| crystal | symmetry | method | remark | result | observed |
|---|---|---|---|---|---|
| NaV2F6 | P42/mnm | r²SCAN+U | - | maximum magnetic moment on an individual atom 2.11 μ_B; magnetization 0.52 T; energy of the lowest non-ferromagnetic order relative to the ferromagnetic state 11 meV per magnetic atom | - |
| Na3Sm2Ru3O12 | P-1 | HSE06 | 4f moments left out | maximum magnetic moment on an individual atom 1.57 μ_B; magnetization 0.15 T; energy of the lowest non-ferromagnetic order relative to the ferromagnetic state -1 meV per magnetic atom | - |
| CsMnFeS3 | C2221 | r²SCAN+rVV10 | - | maximum magnetic moment on an individual atom 4.14 μ_B; magnetization 0.00 T; energy of the lowest non-ferromagnetic order relative to the ferromagnetic state -305 meV per magnetic atom | - |
| KMn2As2 | I4/mmm | r²SCAN | - | maximum magnetic moment on an individual atom 3.78 μ_B; magnetization 0.00 T; magnitude of the spin polarisation of the Fermi-level density of states 0.0 %; energy of the lowest non-ferromagnetic order relative to the ferromagnetic state -242 meV per magnetic atom | - |
| PaPo2 | P4/nmm | r²SCAN+rVV10 | the magnetic order is undecided | maximum magnetic moment on an individual atom 1.55 μ_B; magnetization 0.20 T; magnitude of the spin polarisation of the Fermi-level density of states 79 %; energy of the lowest non-ferromagnetic order relative to the ferromagnetic state 0.9 meV per magnetic atom | - |
| Co3Ga | Fm-3m | r²SCAN | - | maximum magnetic moment on an individual atom 2.12 μ_B; magnetization 1.28 T; magnitude of the spin polarisation of the Fermi-level density of states 61 %; energy of the lowest non-ferromagnetic order relative to the ferromagnetic state 74 meV per magnetic atom | - |
| Zr3Mn2 | I4/mmm | r²SCAN | - | maximum magnetic moment on an individual atom 3.69 μ_B; magnetization 0.00 T; magnitude of the spin polarisation of the Fermi-level density of states 0.0 %; energy of the lowest non-ferromagnetic order relative to the ferromagnetic state -27 meV per magnetic atom | - |
| NpGa2 | P6/mmm | r²SCAN | - | maximum magnetic moment on an individual atom 3.86 μ_B; magnetization 0.00 T; magnitude of the spin polarisation of the Fermi-level density of states 0.0 %; energy of the lowest non-ferromagnetic order relative to the ferromagnetic state -353 meV per magnetic atom | ordered moment = 2.39 μB (for Np, Mössbauer spectroscopy and magnetization) |
| PbOsCl6 | R-3 | r²SCAN+rVV10 | - | maximum magnetic moment on an individual atom 1.13 μ_B; magnetization 0.00 T | - |
| Nb2Co3Ga | P63/mmc | r²SCAN | - | maximum magnetic moment on an individual atom 1.90 μ_B; magnetization 0.91 T; magnitude of the spin polarisation of the Fermi-level density of states 10 %; energy of the lowest non-ferromagnetic order relative to the ferromagnetic state 36 meV per magnetic atom | - |
| UCoNi | Cmcm | r²SCAN | - | maximum magnetic moment on an individual atom 1.62 μ_B; magnetization 0.17 T; magnitude of the spin polarisation of the Fermi-level density of states 26 %; energy of the lowest non-ferromagnetic order relative to the ferromagnetic state -43 meV per magnetic atom | - |
| SrMn2O4 | P21/m | r²SCAN+U+rVV10 | - | maximum magnetic moment on an individual atom 3.28 μ_B; magnetization 0.00 T; energy of the lowest non-ferromagnetic order relative to the ferromagnetic state -52 meV per magnetic atom | - |